GGA-PBEsol run on HfO9Sr3Ti2 [#123], uniaxial [001] strain of -1.2% finished: me* = 0.61 mₑ
r²SCAN run on Bi4Cd3Nb2 [#215] finished: electronic DOS in a window of about ±0.2 eV centered on the Fermi energy = 0.786 states/eV per atom
r2SCAN+D4 run on In4SSe3 [#156] finished: formation enthalpy = -0.68 eV/atom
rSCAN run on Ge2Bi2Te5 [R3m], +2.25% biaxial strain in the (0001) plane, other dimensions held finished: directional harmonic mean hole mass ⟨1/mh*⟩⁻¹ = 0.293 mₑ
GGA-PBEsol run on Cl2InTe2Y, freestanding sheet (remark: doubtful) finished: CBM depth below vacuum = 3.97 eV
GGA-PBEsol run on cubic perovskite lead metastannate, P = 2.5 GPa finished: calculated bandgap = 1.68 eV [experiment: PbSnO3 (Fd-3m) at ambient pressure: band gap = 2.8 eV (powder, UV-vis diffuse reflectance)]
GGA-PBE run on fluorite-type cobalt disilicide [#225], P = 12 GPa (remark: without LO-TO splitting) finished: highest-frequency Γ mode without LO–TO splitting = 371 cm^-1
GGA-PBE run on AlAs5Ga2In2 [#160], uniaxial [1-100] strain of +2% finished: average lateral strain = -0.467 %
PET-OMat-S (machine-learned potential) run on PtSbSr [#187] (remark: without LO-TO splitting) finished: highest-frequency Γ mode without LO–TO splitting = 176 cm^-1
AM05 run on La2IrIn8 [P4/mmm] finished: calculated bandgap = 0.00 eV
GGA-PBEsol run on niobium phosphide (NbP) [#194] finished: electronic DOS in a window of about ±0.2 eV centered on the Fermi energy = 0.662 states/eV per atom, mean magnitude of the group velocity on the Fermi surface = 3.564 10⁵ m/s
HSE06@PBE run on Ca3SeTe2 [#187] finished: calculated bandgap = 2.38 eV